Within r2SCAN meta-GGA, BaWP₃ in C2/m is found to have a ρ of 5.359 g/cc, a mean NN distance of 2.487 Å, a cell length a of 16.64 Å, a b lattice parameter of 4.329 Å, a c of 7.164 Å and a conventional unit-cell parameter β of 96.14 deg.
AgAuB₂S₄ in I4̄ was studied in HSE06 hybrid DFT, where its ρ equals 5.908 g/cc, its mean NN distance equals 2.089 Å, its cell length a equals 5.397 Å, its c equals 8.774 Å and its average Au-site bond length (4 nearest neighbors) equals 2.514 Å.
Mg₂InAl₂ in P2/m was studied in DFT (PBEsol), where its ρ equals 3.584 g/cc, its mean NN distance equals 2.832 Å, its cell length a equals 4.456 Å, its b lattice parameter equals 3.124 Å, its c equals 7.561 Å and its conventional unit-cell parameter β equals 106.9 deg.
InGaP₂ in R3m (R3m ordering, 38% unlike pairs) was studied in r2SCAN meta-GGA, where its ρ equals 4.457 g/cc, its mean NN distance equals 2.416 Å, its cell length a equals 4.013 Å and its c equals 79.00 Å.
Within HSE06 hybrid DFT, lithium scandate in R3̄m is found to have a ρ of 2.807 g/cc, a mean NN distance of 1.848 Å, a cell length a of 3.193 Å, a c of 16.87 Å and an average Li-site bond length (2 nearest neighbors) of 1.756 Å.
Within r2SCAN meta-GGA, MoCr₄In in F4̄3m is found to have a ρ of 8.644 g/cc, a mean NN distance of 2.557 Å, a cell length a of 6.852 Å and an average In-site bond length (16 nearest neighbors) of 2.873 Å.
ZrRuMnAl in F4̄3m (ε_[001] = +0.8%, uniaxial) was studied in DFT (PBEsol), where its ρ equals 7.696 g/cc, its mean NN distance equals 2.679 Å, its minimum distance from Al to its nearest neighbors equals 2.679 Å, its maximum distance from Al to its first-shell neighbors equals 2.679 Å and its mean transverse normal strain equals -0.271 %.
Within r2SCAN meta-GGA, Nb₅Mo in Cmmm is found to have a ρ of 8.844 g/cc, a mean NN distance of 2.806 Å, a cell length a of 4.622 Å, a b lattice parameter of 13.93 Å, a c of 3.270 Å and an average Mo-site bond length (8 nearest neighbors) of 2.806 Å.
Within r2SCAN meta-GGA, LaLuPBi in R3m is found to have a ρ of 8.087 g/cc, a mean NN distance of 2.963 Å, a cell length a of 4.290 Å, a c of 21.40 Å and an average P-site bond length (6 nearest neighbors) of 2.944 Å.
Within rev-vdW-DF2, Sb₄S₃Se₂Te in P3m1 is found to have a ρ of 5.329 g/cc, a mean NN distance of 2.818 Å, a cell length a of 4.017 Å, a c of 19.37 Å and a d_avg (Sb site to first-shell neighbours) of 2.852 Å.
La₅SbBi₄ in I4/m was studied in r2SCAN meta-GGA, where its ρ equals 7.508 g/cc, its mean NN distance equals 3.304 Å, its cell length a equals 10.49 Å, its c equals 6.637 Å and its average La-site bond length (6 nearest neighbors) equals 3.319 Å.
Zn₃Cd₃Se₅Te in C2/m was studied in r2SCAN meta-GGA, where its ρ equals 6.494 g/cc, its mean NN distance equals 2.603 Å, its cell length a equals 12.85 Å, its b lattice parameter equals 5.600 Å, its c equals 8.012 Å and its conventional unit-cell parameter β equals 110.5 deg.
Within r2SCAN meta-GGA, LuCuHgAs2 in P3m1 is found to have a ρ of 8.954 g/cc, a mean NN distance of 2.612 Å, a cell length a of 4.203 Å, a c of 7.139 Å and an average Hg-site bond length (4 nearest neighbors) of 2.719 Å.
Within r2SCAN+rVV10, GeIn₄STe₆ in P3̄m1 is found to have a ρ of 6.241 g/cc, a mean NN distance of 2.882 Å, a cell length a of 4.186 Å, a c of 23.31 Å and an average In-site bond length (6 nearest neighbors) of 2.953 Å.
L12 Ni3Sn in Pm-3m was studied in DFT (PBEsol), where its ρ equals 9.841 g/cc, its mean NN distance equals 2.600 Å, its cell length a equals 3.678 Å and its average Sn-site bond length (12 nearest neighbors) equals 2.600 Å. In the lab, Ni3Sn (Pm-3m) shows a = 3.735 Å (diffraction).
Within DFT (PBEsol), MnBi₂AlO₆ in R3 is found to have a ρ of 8.545 g/cc, a mean NN distance of 2.003 Å, a cell length a of 5.456 Å, a c of 13.48 Å and an average Mn-site bond length (6 nearest neighbors) of 2.008 Å.
Within r2SCAN meta-GGA, Y4As3Bi in Cmmm is found to have a ρ of 6.222 g/cc, a mean NN distance of 2.935 Å, a cell length a of 8.438 Å, a b lattice parameter of 11.90 Å, a c of 4.194 Å and an average As-site bond length (6 nearest neighbors) of 2.949 Å.
Within r2SCAN meta-GGA, Sr₂PdCd in P4/mmm is found to have a ρ of 5.657 g/cc, a mean NN distance of 3.300 Å, a cell length a of 3.824 Å, a c of 7.910 Å and an average Cd-site bond length (14 nearest neighbors) of 3.635 Å.
Within r2SCAN+rVV10, Ge₃Bi₂Se₃Te₃ in R3m is found to have a ρ of 6.791 g/cc, a mean NN distance of 2.837 Å, a cell length a of 4.117 Å, a c of 62.75 Å and an average Bi-site bond length (6 nearest neighbors) of 3.089 Å.
Within r2SCAN meta-GGA, Bi₂CN₂O₂ in P6₃/mmc is found to have a ρ of 7.419 g/cc, a mean NN distance of 1.845 Å, a cell length a of 3.912 Å, a c of 16.55 Å and an average Bi-site bond length (3 nearest neighbors) of 2.348 Å.
Within DFT (PBEsol), CrAl2 in P6/mmm is found to have a ρ of 4.350 g/cc, a mean NN distance of 2.498 Å, a cell length a of 4.265 Å, a c of 2.568 Å and an average Al-site bond length (3 nearest neighbors) of 2.462 Å.
Pd₃Ni₃Ge₂Si₂ in Cm was studied in r2SCAN meta-GGA, where its ρ equals 8.213 g/cc, its mean NN distance equals 2.344 Å, its cell length a equals 12.76 Å, its b lattice parameter equals 3.830 Å, its c equals 6.775 Å and its conventional unit-cell parameter β equals 121.7 deg.
Within rev-vdW-DF2, PoSe₂ in R3̄m is found to have a ρ of 6.938 g/cc, a mean NN distance of 2.909 Å, a cell length a of 4.074 Å, a c of 36.65 Å and an average Po-site bond length (6 nearest neighbors) of 2.909 Å.
NbAl₅ in R32 was studied in r2SCAN meta-GGA, where its ρ equals 3.929 g/cc, its mean NN distance equals 2.739 Å, its cell length a equals 5.005 Å, its c equals 13.31 Å and its average Nb-site bond length (12 nearest neighbors) equals 2.828 Å.